{"formula": "Zr2RuGe2", "sg": "P4/mbm, tetragonal", "case": "+1% uniaxial strain along [110]", "xc": "r2SCAN+SOC", "density of states within about 0.2 eV of the Fermi energy [states/eV per atom]": 0.316, "E_strain [meV atom⁻¹]": 1.386, "uniaxial stress (+ tensile, − compressive) [GPa]": 2.552}
{"formula": "C16H28CuN2O2", "sg": "C2/c, monoclinic", "case": "-2.25% biaxial strain in the (100) plane, other dimensions held", "xc": "mBEEF", "maximum spin magnetic moment on a single atom [μ_B]": 0.628}
{"formula": "FeCoPtNi", "sg": "Pmmm", "case": "-1% biaxial strain in the (001) plane", "xc": "PBEsol", "remark": "doubtful", "mean carrier speed at the Fermi energy [10⁵ m/s]": 3.627}
{"formula": "Ta2Nb7", "sg": "C2/m, monoclinic", "case": "at 2 GPa", "xc": "r2SCAN", "density of states within about 0.2 eV of the Fermi energy [states/eV per atom]": 1.363}
{"formula": "Sc5Fe4Cu", "sg": "P4/mmm, tetragonal", "xc": "PET-OMat-S (machine-learned potential)", "Hill-averaged shear modulus GH [GPa]": 36.11, "Hill-averaged Young's modulus [GPa]": 94.52, "c11 [GPa]": 139.3, "c12 [GPa]": 48.47, "c13 [GPa]": 60.41, "c33 [GPa]": 125.1}
{"formula": "Pb3Te4", "sg": "C2/m", "xc": "LDA", "remark": "doubtful: it includes the strain energy of another functional's geometry", "formation energy [eV per atom]": -0.2}
{"formula": "HfTa3Nb2Ru6", "sg": "P4mm", "xc": "HSE06", "density of states within about 0.4 eV of the Fermi energy [states/eV per atom]": 0.549}
{"formula": "Mn4CoGe", "sg": "Cmmm, orthorhombic", "xc": "MACE-MPA-0 (machine-learned potential)", "K0 [GPa]": 127}
{"formula": "Cu2ZnSiTe3S", "sg": "Pc, monoclinic", "xc": "HSE06", "atomic volume [Å3/atom]": 25}
{"formula": "KRuO3", "sg": "P21/c", "xc": "r2SCAN", "atomic volume [Å3/atom]": 19}
{"formula": "Ba4Ni", "sg": "Fdd2, orthorhombic", "case": "-1% biaxial strain in the (001) plane", "xc": "PBEsol", "atomic volume [Å3/atom]": 47}
{"formula": "BaLa2O2", "sg": "I4/mmm, tetragonal", "xc": "AM05", "remark": "doubtful: it relaxed to a cell whose proportions differ from the given one's by over 8%", "density of states within about 0.2 eV of the Fermi energy [states/eV per atom]": 1.176}
{"formula": "RhPd", "sg": "I41/amd, tetragonal", "case": "+1% uniaxial strain along [001]", "xc": "LAK", "density of states within about 0.2 eV of the Fermi energy [states/eV per atom]": 1.635, "mean carrier speed at the Fermi energy [10⁵ m/s]": 3.049}
{"formula": "MoCr2InB4", "sg": "Pmmm, orthorhombic", "xc": "r2SCAN", "density of states within about 0.2 eV of the Fermi energy [states/eV per atom]": 0.490}
{"formula": "C10H8BCl2N2", "sg": "P-1", "case": "at 1 GPa", "xc": "r2SCAN0", "calculated band gap [eV]": 1.0}
{"formula": "ZnGeF6", "sg": "P-31c, trigonal", "xc": "AM05", "conduction-band effective mass [m_e]": 0.50}
{"formula": "C10H10Br2N2", "sg": "P-1, triclinic", "case": "at 4 GPa", "xc": "HSE06+D3(BJ)", "calculated minimum direct band gap [eV]": 1.970, "orientationally averaged effective hole mass (harmonic average) [m_e]": 2.132}
{"formula": "V2CrMn", "sg": "P4/mmm, tetragonal", "xc": "PBEsol", "K0 [GPa]": 253}
{"formula": "C8H7AsO2", "sg": "P21, monoclinic", "xc": "r2SCAN", "conduction-band effective mass [m_e]": 2.73}
{"formula": "URh2Si2", "sg": "I4/mmm", "case": "+1.2% biaxial strain in the (110) plane", "experimental value": "unstrained URh2Si2 (I4/mmm): ordered moment = 1.96 μB (powder, for U, 4.2 K, neutron diffraction)", "xc": "PBEsol", "density of states within about 0.4 eV of the Fermi energy [states/eV per atom]": 1.489, "maximum spin magnetic moment on a single atom [μ_B]": 1.678, "E_strain [meV atom⁻¹]": 6.239, "average in-plane stress (σxx + σyy)/2 (tensile > 0) [GPa]": 4.951}
{"formula": "Nb2VMn3", "sg": "P63/mmc, hexagonal", "case": "spins parallel", "xc": "WC", "density of states within about 0.4 eV of the Fermi energy [states/eV per atom]": 1.333, "electron spin polarization in an energy window around EF [%]": 12.44}
{"formula": "A15 Cr3Ge", "case": "+1% uniaxial strain along [111]", "experimental value": "unstrained Cr3Ge (A15, Pm-3n): band gap = 0 eV (a metal, no gap)", "xc": "M06-SX", "calculated band gap [eV]": 0.0}
{"formula": "Tl2GeSe3", "sg": "P-1, triclinic", "case": "-1.5% biaxial strain in the (001) plane", "experimental value": "unstrained Tl2GeSe3 (triclinic, P-1): band gap = 1.7 eV", "xc": "HSE06", "calculated band gap [eV]": 1.7}
{"formula": "SrCaFeGeO6", "sg": "P42/mmc", "xc": "PBEsol+SOC", "density of states within about 0.4 eV of the Fermi energy [states/eV per atom]": 0.282, "maximum spin magnetic moment on a single atom [μ_B]": 2.984, "highest atom-resolved orbital moment mL in absolute value [μ_B]": 0.026, "energy per atom referenced to the F-43m atomic arrangement [meV atom⁻¹]": -10.84}